Task: estimate the rev-vdW-DF2 result for BiCrS2Br2 (Pmm2) (+2.4% uniaxial strain along [010]).
Answer: V/N 26.7 Å^3/atom

Q: What does rev-vdW-DF2 give for 1T-nickel ditelluride?
A: The V/N is 22.6 Å^3/atom.
Experimentally, it has a volume of 22.94 Å³/atom (diffraction).

Task: estimate the DFT-PBEsol result for Sn2CGe (P3m1).
Answer: V/N 21.7 Å^3/atom

Q: What does PET-MAD-S 1.6 (machine-learned potential) give for MoSn3S8 (R-3m) (+1.2% biaxial strain parallel to (0001))?
A: The V/N is 24.1 Å^3/atom.

Task: estimate the SevenNet-l3i5 (machine-learned potential) result for ordered W0.5Mo0.5O3 (Pmm2).
Answer: V/N 14.6 Å^3/atom

Task: estimate the DFT-PBE result for cubic double perovskite Cs2InSbBr6 (-2% biaxial strain parallel to (111)).
Answer: V/N 41.2 Å^3/atom

Task: estimate the PET-OMat-S (machine-learned potential) result for IrPt7 (Cmmm) (-1% biaxial strain parallel to (001)).
Answer: V/N 15.4 Å^3/atom

Task: estimate the PET-MAD-S 1.6 (machine-learned potential) result for ordered Sn0.5Si0.5O2 (Cmmm).
Answer: V/N 9.9 Å^3/atom

Task: estimate the r2SCAN+D3(BJ) result for WReS4 (P-6m2).
Answer: V/N 17.9 Å^3/atom

Task: estimate the MACE-MPA-0 (machine-learned potential) result for Pd3AgCu2Sn2 (Pm) (+0.8% biaxial strain parallel to (001)).
Answer: V/N 16.4 Å^3/atom

Task: estimate the SevenNet-0+D3(BJ) (machine-learned potential) result for Ba2ScNbO6 (P4/mmm).
Answer: V/N 14.3 Å^3/atom

Q: What does vdW-DF-cx give for Sr2TiTaO6 (P4/mmm)?
A: The V/N is 12.5 Å^3/atom.